Calculated properties

formula & symmetry & system & functional & remark & result & experiment \\
\hline
(110)-oriented Mn3CoAs3 surface & Pnma, No. 62 & - & r2SCAN & - & work function Φ 4.35 eV & - \\
CaAlSi2 & P-3m1 & - & r²SCANh & - & net spin moment 0.00 μB per atom & - \\
Ti4Sb2S11 & P3 & - & HSE06 & - & calculated electronic band gap 0.21 eV & - \\
Ga3Al5O12 & R3 & - & HSE06 & - & calculated minimum direct band gap 6.39 eV; calculated band gap with SOC 6.32 eV & - \\
Ba4CrGeS8 & Pmc21 & (010) surface, slab: large & the study of adsorption in HSE06+D4 (starting from r²SCAN's structures) & - & H adsorption energy (HSE06+D4) 0.29 eV & - \\
Heusler Co2VAl & - & - & r2SCAN & - & mean atomic volume 11.7 Å³/atom & - \\
TaW5TcO21 & P21 & no spin & r2SCAN & - & calculated electronic band gap 0.90 eV & - \\
Os2Al2Si & P4/mmm, No. 123 & - & r2SCAN & - & mass per unit volume 11.46 g/cm³; atomisation energy per atom 6.15 eV atom⁻¹; D(E_F) 0.304 per eV per atom & - \\
(11-1)-oriented TlAg47S24 surface & P2/m, No. 10 & - & r2SCAN & perhaps lowered by a distortion & surface energy per unit area 0.37 J m⁻² & - \\
CsTa5Te10 & Amm2, No. 38 & - & r²SCAN+rVV10 & the magnetic order is undecided & net spin moment 0.00 μB per atom & - \\
Ti3Sn2B4 & P-3m1 & - & r2SCAN & - & E_form -0.73 eV atom⁻¹ & - \\
CaScSe2 & R-3m, No. 166 & - & PBEsol & - & mean atomic volume 22.0 Å³/atom & - \\
BiInO3 & Pna21 & (100) surface & r2SCAN & - & surface energy per unit area 0.92 J m⁻² & - \\
(11-23)-oriented HfTiCu surface & P63/mmc, No. 194 & - & r2SCAN & - & surface energy per unit area 1.93 J m⁻² & - \\
Zr3C2Sb2 & P-3m1, No. 164 & - & r2SCAN & - & mean atomic volume 20.2 Å³/atom & - \\
L10 CoNi & P4/mmm, No. 123 & - & r2SCAN & - & mass per unit volume 9.19 g/cm³; signed distance to the hull of all other phases (positive above) 12 meV atom⁻¹; atomisation energy per atom 4.70 eV atom⁻¹; D(E_F) 0.62 per eV per atom & - \\
SrCa3Hf4O12 & R3, No. 146 & - & r2SCAN & - & shear modulus G 87 GPa; elastic modulus (E) 222 GPa & - \\
RbTm5TeS7 & Cm, No. 8 & - & r²SCAN+rVV10 & 4f moments left out & net spin moment 0.00 μB per atom & - \\
Sc2Cr3O12 & R-3 & (01-12) surface & r²SCAN+rVV10 & - & semilocal ionization energy 8.51 eV; electron affinity χ from a semilocal functional 5.84 eV & - \\
Ir2Si3Te3 & R-3 & - & r²SCAN+rVV10 & - & mass per unit volume 8.22 g/cm³; signed distance to the hull of all other phases (positive above) 6 meV atom⁻¹; atomisation energy per atom 5.08 eV atom⁻¹ & - \\
(1-10)-oriented LiGdHg16Be2Se20 surface & P1, No. 1 & - & r²SCAN+rVV10 & perhaps lowered by a distortion & surface energy per unit area 0.42 J m⁻² & - \\
Li4Ca3Ge2N6 & C2/m, No. 12 & - & HSE06 & - & calculated minimum direct band gap 3.87 eV; calculated band gap with SOC 3.86 eV & - \\
(010)-oriented Zr2GeO6 surface & C2/c, No. 15 & - & r2SCAN & - & surface energy per unit area 1.15 J m⁻² & - \\
Na2Zn2Al7P9 & Imm2, No. 44 & - & HSE06 & - & calculated minimum direct band gap 1.94 eV & - \\
Ta2VO6 & P42/mnm, No. 136 & - & r²SCANh & - & mean atomic volume 11.5 Å³/atom & volume = 11.05 Å³/atom (diffraction) \\
FeAs2O4 & P42/mbc, No. 135 & - & r²SCAN+U & - & net spin moment 0.00 μB per atom & - \\
NaLi5Au3Sn3 & P3m1, No. 156 & - & r²SCAN+rVV10 & - & incompressibility 53 GPa & - \\
CaY2Hf3Te3 & I4/mmm, No. 139 & - & r2SCAN & - & surface energy for the energetically favored orientation and termination 0.34 J m⁻² & - \\
HgMnTeO6 & Pna21, No. 33 & - & r2SCAN & - & mass per unit volume 7.71 g/cm³; signed distance to the hull of all other phases (positive above) 72 meV atom⁻¹; atomisation energy per atom 3.74 eV atom⁻¹ & - \\
Sr2ScO2(BO3) & Ima2, No. 46 & - & HSEsol & - & E_form -3.21 eV atom⁻¹ & - \\
(001)-oriented α-V2O5 surface & - & - & r²SCAN+rVV10 & - & ionization potential (IP) 9.02 eV & - \\
Mn3Si2O(PO4)6 & R-3c, No. 167 & - & r²SCAN+U & - & net spin moment 0.00 μB per atom & - \\